First-principles data

Within r2SCAN, Mn2Fe2Tc2O9 [P-3c1, No. 165] is found to have an atomic volume of 11 Å³/atom.
CoIr [I41/amd, No. 141] was studied in r2SCAN, where its incompressibility equals 266 GPa.
PtAlNbO6 [Pbcn, No. 60] was studied in r2SCAN+rVV10, where its total magnetic moment per atom equals 0.0 μB per atom.
Within r2SCAN, Co2Al3Si [P4/nmm, No. 129] is found to have an atomic volume of 14 Å³/atom.
Within r2SCAN, EuTa2S6 [Pbcn] is found to have an atomic volume of 22 Å³/atom.
The (113) surface of Mn6AlGe [P4/mmm] was studied in r2SCAN, where its γ_surf equals 1.7 J/m2.
Within PBEsol, Zr3O [R-3m, No. 166] is found to have a crystallographic density Dx of 6.84 g cm⁻³, a signed distance to the hull of all other phases (positive above) of 60 meV/atom and a DOS(EF) of 0.72 per eV per atom.
Within r2SCAN+rVV10, MgZnBeS3 [Pca21, No. 29] is found to have a total magnetic moment per atom of 0.0 μB per atom.
When FeInO3 (P63/mmc) is measured, the volume is 11.67 Å³/atom (296 K, diffraction). Within r2SCAN+U+rVV10, hexagonal FeInO3 is found to have an atomic volume of 12 Å³/atom.
The (211) surface of Sn2Ge [C2/m, No. 12] was studied in r2SCAN, where its γ_surf equals 0.8 J/m2.
V2SiO6 [P21/c, No. 14] was studied in r2SCAN+U, where its atomic volume equals 12 Å³/atom.
Sc3Co4Pd2In3 [P-3m1, No. 164] was studied in r2SCAN, where its crystallographic density Dx equals 7.94 g cm⁻³, its signed distance to the hull of all other phases (positive above) equals 55 meV/atom, its atomization energy per atom equals 4.32 eV atom⁻¹ and its DOS(EF) equals 0.36 per eV per atom.
Within r2SCAN, Fe2Co [P-3m1, No. 164] is found to have an incompressibility of 198 GPa.
Within r2SCAN, SrCoRh [P4/nmm, No. 129] is found to have a modulus of rigidity of 25 GPa and an E of 65 GPa.
Within r2SCAN+rVV10, Na6Cd2O2(O2)3 [P-6m2, No. 187] is found to have a calculated energy gap of 0.6 eV.
BaHfSe3 [Pnma, No. 62] was studied in r2SCAN+rVV10, where its atomic volume equals 28 Å³/atom.